{"compound": "tetragonal HgNa₂Se₂", "space_group": "I4/mmm, No. 139", "method": "PBE", "volume [Å³ per atom]": 31}
{"compound": "tetragonal NbAs", "space_group": "I4₁md, No. 109", "method": "PET-OMAD-S (machine-learned potential)", "volume [Å³ per atom]": 17, "measured": "volume 17.39 Å³/atom (diffraction)"}
{"compound": "rock-salt MgS", "method": "PBEsol+D3", "volume [Å³ per atom]": 17, "measured": "volume 17.61 Å³/atom (diffraction)"}
{"compound": "CuAu-ordered AlGaN₂", "method": "PBE", "volume [Å³ per atom]": 11}
{"compound": "strontiofluorite (SrF₂)", "system": "-1.5% (110) biaxial strain", "method": "PET-OMAD-S (machine-learned potential)", "volume [Å³ per atom]": 16, "measured": "unstrained SrF2 (Fm-3m): volume 16.26 Å³/atom (diffraction)"}
{"compound": "Pb2SnS2Se", "space_group": "I4/mmm", "system": "+0.75% biaxial strain in the (001) plane", "method": "PBEsol", "volume [Å³ per atom]": 26}
{"compound": "delafossite InAgO₂", "space_group": "R3̄m, No. 166", "system": "under 16 GPa", "method": "PBEsol", "volume [Å³ per atom]": 13, "measured": "InAgO2 (R-3m) at ambient pressure: volume 14.63 Å³/atom (diffraction)"}
{"compound": "Nb", "space_group": "Im-3m", "method": "PBEsol", "volume [Å³ per atom]": 17, "measured": "volume 18.07 Å³/atom (diffraction)"}
{"compound": "alpha-Mg₃Sb₂", "system": "uniaxial strain ε = -1.5% along [112̄0]", "method": "PBEsol", "volume [Å³ per atom]": 26, "measured": "unstrained Mg3Sb2 (P-3m1): volume 26.18 Å³/atom (diffraction)"}
{"compound": "B1 BaS", "method": "r²SCAN", "volume [Å³ per atom]": 33, "measured": "volume 32.58 Å³/atom (diffraction)"}
{"compound": "trigonal GaPbSiH", "space_group": "P3m1, No. 156", "method": "PET-OMat-S (machine-learned potential)", "remark": "doubtful: it relaxed to a cell whose proportions differ from the given one's by over 8%", "volume [Å³ per atom]": 20}
{"compound": "orthorhombic B₂NP", "space_group": "Amm2, No. 38", "method": "LDA", "volume [Å³ per atom]": 10}
{"compound": "cubic Sc₃ZrN₄", "space_group": "Pm3̄m, No. 221", "method": "PBEsol", "volume [Å³ per atom]": 11}
{"compound": "B1 SrTe", "system": "under 2 GPa", "method": "PBEsol", "volume [Å³ per atom]": 34}
{"compound": "tetragonal AlNb₂Ti", "space_group": "P4/mmm, No. 123", "method": "PBE", "volume [Å³ per atom]": 17}
{"compound": "trigonal ZnSiN₂", "space_group": "P3m1, No. 156", "system": "-1% (0001) biaxial strain", "method": "PET-OMat-S (machine-learned potential)", "volume [Å³ per atom]": 11}
{"compound": "half-Heusler CdLiAs", "space_group": "F4̄3m, No. 216", "method": "PET-OMAD-S (machine-learned potential)", "volume [Å³ per atom]": 20}
{"compound": "sudburyite (PdSb)", "space_group": "P6₃/mmc, No. 194", "method": "PET-OMAD-S (machine-learned potential)", "volume [Å³ per atom]": 20, "measured": "volume 20.10 Å³/atom (diffraction)"}
{"compound": "orthorhombic AlCuRu₂", "space_group": "Pmm2, No. 25", "method": "PBE", "volume [Å³ per atom]": 14}
{"compound": "hexagonal Ti", "space_group": "P6/mmm, No. 191", "method": "GFN1-xTB (tight binding)", "volume [Å³ per atom]": 18, "measured": "Ti (P63/mmc): volume 17.66 Å³/atom (diffraction)"}
{"compound": "hexagonal Ga₂Y", "space_group": "P6/mmm, No. 191", "method": "PET-OMat-S (machine-learned potential)", "volume [Å³ per atom]": 21, "measured": "volume 21.10 Å³/atom (diffraction)"}
{"compound": "cubic MgO", "space_group": "Fm3̄m, No. 225", "method": "r2SCAN+rVV10", "volume [Å³ per atom]": 9, "measured": "volume 9.31 Å³/atom (296 K, diffraction)"}
{"compound": "rhombohedral CdCl₂", "space_group": "R3̄m, No. 166", "system": "uniaxial strain ε = +2.4% along [112̄0]", "method": "PET-MAD-S 1.6+D3(BJ) (machine-learned potential)", "volume [Å³ per atom]": 25, "measured": "unstrained CdCl2 (R-3m): volume 24.94 Å³/atom (diffraction)"}
{"compound": "TiAgAl2", "space_group": "I-4m2", "method": "PET-OMat-S (machine-learned potential)", "volume [Å³ per atom]": 16}